At the MACE-MPA-0 (machine-learned potential) level, Zn2SO in P4/mmm shows an incompressibility of 96 GPa. According to PBE, Si has an incompressibility of 89 GPa. Experimentally, it has a bulk modulus of 97.8 GPa. At the PBEsol level, In2Al3As5 in Imm2 shows an incompressibility of 65 GPa. At the PET-OMAD-S (machine-learned potential) level, Pd2GeSi in Pmn21 shows an incompressibility of 147 GPa. At the PBE level, Sc3AlN4 in Pm-3m shows an incompressibility of 204 GPa. According to PBEsol, Ti3NbN4 in Cmmm has an incompressibility of 308 GPa. At the RPBE level, the zinc mercury telluride ZnHg3Te4 in P-43m shows an incompressibility of 31 GPa. At the PBEsol level, RuNiGeSi in Pmn2_1 shows an incompressibility of 195 GPa. At the PBEsol level, the yttrium niobium oxide YNbO4 in P2/c shows an incompressibility of 161 GPa. At the PET-OMat-S (machine-learned potential) level, the indium antimonide InSb shows an incompressibility of 38 GPa. Experimentally, it has a bulk modulus of 46.5 GPa (300 K, from single-crystal elastic constants). At the MACE-MPA-0 (machine-learned potential) level, intermetallic Ni6CuAgAl8 in Cmmm shows an incompressibility of 153 GPa. At the SevenNet-l3i5 (machine-learned potential) level, intermetallic GaAlBi2 in P3m1 shows an incompressibility of 39 GPa. At the PET-OMat-S+D3(BJ) (machine-learned potential) level, the lithium copper chloride LiCuCl2 in P3m1 shows an incompressibility of 44 GPa. According to PBEsol, Cs2TiCl3Br3 in R3m has an incompressibility of 11 GPa. According to MACE-MPA-0 (machine-learned potential), the titanium cobalt copper antimonide Ti2CoCuSb2 in R3m has an incompressibility of 121 GPa. According to PET-MAD-S 1.6+D3(BJ) (machine-learned potential), HfTiBr5Cl3 in P1 has an incompressibility of 13 GPa. At the r2SCAN level, SnSi7Ge3C5 in Cm shows an incompressibility of 127 GPa. At the MACE-MPA-0+D3(BJ) (machine-learned potential) level, cubic perovskite SrTiO3 shows an incompressibility of 180 GPa. Measurements on it find a bulk modulus of 168.6 GPa (pulse-echo ultrasonics at ambient conditions). According to SevenNet-l3i5 (machine-learned potential), the zinc indium aluminum oxide ZnInAlO4 in Imma has an incompressibility of 160 GPa. According to MACE-MPA-0 (machine-learned potential), intermetallic FeCo2Ni3Pd2 in Pm has an incompressibility of 183 GPa. At the PBE level, Na3LiSb2Nb2O12 in R3 shows an incompressibility of 128 GPa. At the PBEsol level, the sodium chloride NaCl shows an incompressibility of 27 GPa. In experiments on NaCl (Fm-3m), the bulk modulus is 24.9 GPa. According to PET-OMat-S (machine-learned potential), intermetallic Fe7WNi2 in Amm2 has an incompressibility of 171 GPa. At the MACE-MPA-0 (machine-learned potential) level, Zn4Si3GeN8 in P1 shows an incompressibility of 185 GPa. At the MACE-MPA-0 (machine-learned potential) level, ZrGe2Si3N8 in C2/m shows an incompressibility of 221 GPa. At the PET-MAD-S 1.6 (machine-learned potential) level, HfZrTiN3 in Imm2 shows an incompressibility of 224 GPa. According to PET-OMat-S+D3(BJ) (machine-learned potential), the aluminum indium nitride AlInN2 in P-4m2 has an incompressibility of 160 GPa. At the r2SCAN level, the cesium rubidium cadmium bromide CsRbCd2Br6 in Fm-3m shows an incompressibility of 30 GPa. According to PET-OMat-S (machine-learned potential), MoSiC2 in R3m has an incompressibility of 202 GPa. According to PBEsol, intermetallic ZrAl2Ru3 in P-3m1 has an incompressibility of 210 GPa. According to PET-OMat-S+D3(BJ) (machine-learned potential), PbMg2I3Br3 in Pm has an incompressibility of 17 GPa. According to PET-OMat-S (machine-learned potential), In2GaAl3SbAs5 in Cm has an incompressibility of 55 GPa.